Simulation summary

orthorhombic TaW$_5$ (space group Cmmm) was studied in rev-vdW-DF2, where its density of states N(E) averaged over approximately E$_F$ ± 0.2 eV equals 0.370 states/eV per atom. NiAs-type SnCu (space group P6$_3$/mmc) (under +3% shear between [0001] and [11-20]) was studied in optB88-vdW, where its density of states N(E) averaged over approximately E$_F$ ± 0.2 eV equals 0.357 states/eV per atom, its average v$_F$ equals 11.32 10⁵ m/s, its E$_{strained}$ − E$_{unstrained}$ equals 1.627 meV per atom and its τ equals 0.985 GPa. trigonal MgLaCu$_2$P$_2$ (space group P-3m1) was studied in DFT-PBEsol, where its density of states N(E) averaged over approximately E$_F$ ± 0.2 eV equals 0.276 states/eV per atom, its polycrystalline shear modulus in the Voigt-Reuss-Hill approximation equals 42.69 GPa, its aggregate Young's modulus Y (VRH) equals 111.1 GPa, its C11 equals 214.3 GPa, its C12 equals 68.97 GPa and its C13 equals 58.50 GPa. Within DFT-PBEsol, YCu4Si2 (space group I4/mmm) is found to have a density of states N(E) averaged over approximately E$_F$ ± 0.2 eV of 0.296 states/eV per atom. YAuSn (space group P63mc) was studied in DFT-PBEsol, where its density of states N(E) averaged over approximately E$_F$ ± 0.2 eV equals 0.192 states/eV per atom. Within vdW-DF-C09, orthorhombic La$_2$PtAu (space group Amm2) is found to have a density of states N(E) averaged over approximately E$_F$ ± 0.2 eV of 0.811 states/eV per atom and an average v$_F$ of 4.632 10⁵ m/s. tetragonal HfRuIr$_6$ (space group P4/mmm) was studied in vdW-DF, where its density of states N(E) averaged over approximately E$_F$ ± 0.2 eV equals 0.912 states/eV per atom. tetragonal La$_2$RhSe (space group P4/mmm) was studied in DFT-PBEsol, where its density of states N(E) averaged over approximately E$_F$ ± 0.2 eV equals 0.787 states/eV per atom, its average v$_F$ equals 4.006 10⁵ m/s, its polycrystalline shear modulus in the Voigt-Reuss-Hill approximation equals 26.99 GPa, its aggregate Young's modulus Y (VRH) equals 72.19 GPa, its C11 equals 97.13 GPa and its C12 equals 74.04 GPa. Within DFT-PBEsol, MnP-type tungsten monophosphide (space group Pnma) (under biaxial strain of +4.5% in the (001) plane, other dimensions fixed) is found to have a density of states N(E) averaged over approximately E$_F$ ± 0.2 eV of 0.500 states/eV per atom, an E$_{strained}$ − E$_{unstrained}$ of 77.49 meV per atom and an average in-plane stress (tensile positive) of 17.21 GPa. Experimentally, BaMn2Sb2 (I4/mmm) has an ordered moment of 3.83 μB (for Mn, at 6 K, by neutron diffraction, on a single crystal). Within DFT (LDA), BaMn2Sb2 (space group I4/mmm) (remark: not the ground state) is found to have a density of states N(E) averaged over approximately E$_F$ ± 0.2 eV of 1.082 states/eV per atom, a spin polarisation near the Fermi level of -25.30 % and a maximum spin magnetic moment on a single atom of 3.123 μ_B. Within DFT-PBEsol, B19 VPt (space group Pmma) is found to have a density of states N(E) averaged over approximately E$_F$ ± 0.2 eV of 0.961 states/eV per atom and an average v$_F$ of 3.193 10⁵ m/s. cubic TiFeNiAl (space group F-43m) was studied in LAK, where its density of states N(E) averaged over approximately E$_F$ ± 0.2 eV equals 0.333 states/eV per atom, its average v$_F$ equals 3.902 10⁵ m/s, its spin polarisation near the Fermi level equals 96.28 % and its maximum spin magnetic moment on a single atom equals 1.262 μ_B.